* fluorite-type cobalt disilicide (Fm-3m): GFN1-xTB (tight binding) energy difference ΔE with respect to the Cmce phase -58.47 meV/atom
* SnGe3I8 (P-6m2): PBE computed lowest direct band-gap energy E_dir 1.936 eV
* zinc monoselenide (ZnSe), (001) in-plane biaxial strain of -1%: PBEsol V/N 22.2 A^3/atom [observed: unstrained ZnSe (F-43m): volume 22.55 Å³/atom (diffraction)]
* corundum (aluminum(III) oxide): PBE elastic tensor component C33 452.6 GPa, elastic tensor component C44 130.7 GPa [observed: C33 499 GPa (α (sapphire), single crystal), C44 147.4 GPa (sapphire, single crystal, 293 K, synthetic, ultrasonic)]